DFT results

## CaTlScN2 in R3m, (11-20) surface, 6.8 Å thick film
DFT (PBEsol) results
electron affinity: 2.4 eV

## ZnSe in P4/nmm
PBE+D3(BJ) results
bulk modulus: 29 GPa
observed: ZnSe (F-43m): bulk modulus = 64.9 GPa (polycrystal, ultrasonic pulse-echo overlap)

## SnCSi6 in R3m, (11-20) surface, 3.7 Å film
DFT (PBEsol) results
theoretical smallest direct gap: 0.560 eV

## SnGe2O6 in C2
WC results
theoretical band gap: 2.5 eV

## HfPdBi in I4mm, neutral antisite bismuth on the palladium sublattice (Bi_Pd), 27 atoms/cell
DFT (PBE) results
mean outward shift of the defect site's first shell of neighbours: 0.150 Å
largest shift of a host atom: 0.266 Å

## L12 TiCo3 in Pm-3m, (111) surface, 10.2 Å thick film
DFT (PBEsol) results
surface energy: 2.7 J/m2

## SnSi5Ge5C in Pm, indium-for-silicon substitution (In_Si) (site 1 of 5), substitution level 1/10
DFT (PBE) results
remark: doubtful: it includes the strain energy of another functional's geometry
substitution energy: -0.8 eV

## Ba2ZrMnO6 in P4/mmm
DFT (PBE) results
remark: not the ground state
density: 6.327 g/cm³
mean distance to the nearest neighbour: 2.159 Å
lattice constant a: 5.712 Å
lattice constant c: 4.157 Å
mean distance from Ba to its 12 nearest neighbours: 2.885 Å